{"compound": "URuB4", "space_group": "Cmmm, no. 65", "system": "+3% [001] uniaxial strain, lateral dimensions fixed", "method": "r²SCAN", "calculated energy band gap [eV]": 0.00}
{"compound": "ditantalum carbide (Ta2C)", "space_group": "I4/mcm, no. 140", "system": "using the Ta2B cell parameters", "measured": "unstrained Ta2C (hexagonal L'3 type, P63/mmc): band gap = 0 eV (a metal, no gap)", "method": "vdW-DF3-opt2", "calculated energy band gap [eV]": 0.00}
{"compound": "MgCu5S5Se", "space_group": "P3m1, no. 156", "system": "-1.5% (0001) biaxial strain", "method": "HSE06", "calculated energy band gap [eV]": 0.00}
{"compound": "C2H6Cd", "space_group": "P21/c, no. 14", "method": "ωB97X", "calculated energy band gap [eV]": 9.34}
{"compound": "Ba3Ga2O6", "space_group": "R-3c, no. 167", "method": "r2SCAN+rVV10", "calculated energy band gap [eV]": 3.17}
{"compound": "Sc3Cu4", "space_group": "I4/mmm, no. 139", "method": "HSE03", "calculated energy band gap [eV]": 0.00}
{"compound": "boron subarsenide (B6As)", "system": "[0001], [11-20] shear strain component = +0.75%", "measured": "unstrained B6As (R-3m): band gap = 3.47 eV (0 K, photoluminescence at 8-294 K)", "method": "MS2", "calculated energy band gap [eV]": 2.82}
{"compound": "ZrIr2Co", "space_group": "P4/mmm, no. 123", "system": "-2.4% (100) biaxial strain", "method": "HISS+SOC", "calculated energy band gap [eV]": 0.00}
{"compound": "Ba3ZrTi2O9", "space_group": "Amm2, no. 38", "system": "P = 6 GPa", "method": "GW (G0W0 from r2SCAN)", "calculated energy band gap [eV]": 3.65}
{"compound": "Ti2Zr2S7Se", "space_group": "P3m1, no. 156", "method": "HSE06+D3(BJ)", "calculated energy band gap [eV]": 0.63}
{"compound": "TiW2AlC2", "space_group": "P63/mmc", "system": "+3% biaxial strain in the (0001) plane", "method": "SCAN+rVV10", "calculated energy band gap [eV]": 0.00}
{"compound": "Ca4Zn2N2BiSb", "space_group": "P4/mmm, no. 123", "system": "[001], [110] shear strain component = +1.5%", "method": "HSE06", "calculated energy band gap [eV]": 0.00}
{"compound": "Ge2Bi2Te5", "space_group": "Cm", "method": "evGW0@r2SCAN", "calculated energy band gap [eV]": 0.41}
{"compound": "MgVO3", "space_group": "Cmcm, no. 63", "system": "+2.4% biaxial strain parallel to (100), zero out-of-plane strain", "method": "CAM-B3LYP", "calculated energy band gap [eV]": 7.52}
{"compound": "Pd6AuCu2Sn3", "space_group": "Pmmm", "system": "-1.5% biaxial strain in the (010) plane", "method": "LDA", "calculated energy band gap [eV]": 0.00}
{"compound": "RuPtAl2", "space_group": "P4/mmm, no. 123", "method": "PBEsol+DMFT", "calculated energy band gap [eV]": 0.00}